Q: What does PBE give for Ge1 O4 Si1 in No. 113?
A: The formation energy is -2.1 eV/atom.

Q: What does LAK give for Mg3 O4 Zn1 in No. 166 (remark: doubtful: it includes the strain energy of another functional's geometry)?
A: The formation energy is -2.7 eV/atom.

Q: What does MACE-MPA-0 (machine-learned potential) give for Al3 Ga1 N4 in No. 6?
A: The formation energy is -1.2 eV/atom.

Task: estimate the r²SCAN result for As4 Ga5 Sb1 in No. 119 (remark: doubtful: it includes the strain energy of another functional's geometry).
Answer: formation energy -0.4 eV/atom

Q: What does vdW-DF-cx give for O2 Pb3 Se1 in No. 139?
A: The formation energy is -0.7 eV/atom.

Task: estimate the PBE result for Er3 Mn3 Sb4 in No. 43.
Answer: formation energy -0.4 eV/atom

Q: What does PBE give for Bi1 Co2 O6 Ti1 in No. 146 (remark: doubtful: it includes the strain energy of another functional's geometry)?
A: The formation energy is -1.5 eV/atom.

Task: estimate the PBE+D3(BJ) result for WReSe3Te in P3m1.
Answer: formation energy -0.2 eV/atom

Q: What does rSCAN give for Al1 Cu2 Pt1 in No. 160 (remark: doubtful: it includes the strain energy of another functional's geometry)?
A: The formation energy is -0.4 eV/atom.

Q: What does PBEsol give for Cd3 Mg1 O4 in No. 6?
A: The formation energy is -1.4 eV/atom.

Q: What does PET-MAD-S 1.6 (machine-learned potential) give for Al1 Ga1 N2 in No. 160?
A: The formation energy is -1.2 eV/atom.

Q: What does PBE give for Hg1 P6 Sn3 Zn2 in No. 115?
A: The formation energy is -0.1 eV/atom.

Q: What does PET-OMat-S (machine-learned potential) give for CoPt2Cu2 in R3m?
A: The formation energy is -0.1 eV/atom.

Q: What does PBE give for MnVGaSn2 in Cmce?
A: The formation energy is -0.1 eV/atom.

Task: estimate the revPBE result for Fe3 Ir1 Ni5 Pt3 in No. 47 (remark: doubtful: it includes the strain energy of another functional's geometry).
Answer: formation energy -0.1 eV/atom

Q: What does PBE give for L12 Ni3Pd (spins ferromagnetic)?
A: The formation energy is 0.0 eV/atom.

Q: What does PET-OMat-S (machine-learned potential) give for Co3 Ir1 Si8 in No. 12?
A: The formation energy is -0.4 eV/atom.

Q: What does PBEsol give for As1 Au1 I1 P1 in No. 25?
A: The formation energy is 0.3 eV/atom.

Task: estimate the PBE result for Mo1 N2 Nb1 in No. 174 (remark: doubtful: it includes the strain energy of another functional's geometry).
Answer: formation energy -0.7 eV/atom

In the lab, GeTe (R3m) shows a formation enthalpy of -7.8 kcal/mol (298 K).
Task: estimate the LDA result for GeTe in Pnma (remark: doubtful: it includes the strain energy of another functional's geometry).
Answer: formation energy -0.1 eV/atom

Q: What does r²SCAN give for Co1 Fe3 Ni5 Pt3 in No. 47 (remark: doubtful: it includes the strain energy of another functional's geometry)?
A: The formation energy is -0.2 eV/atom.

Experiment gives Cu1 Ti1 (P4/nmm) a formation enthalpy of -22.2 kJ/mol (powder, calorimetry).
Q: What does PBEsol give for Cu1 Ti1 in No. 187?
A: The formation energy is 0.1 eV/atom.

Task: estimate the LAK result for Re1 S4 Te4 W3 in No. 6 (remark: doubtful: it includes the strain energy of another functional's geometry).
Answer: formation energy -0.3 eV/atom

Task: estimate the PET-OMat-S (machine-learned potential) result for Mo1 N2 W1 in No. 194.
Answer: formation energy -0.4 eV/atom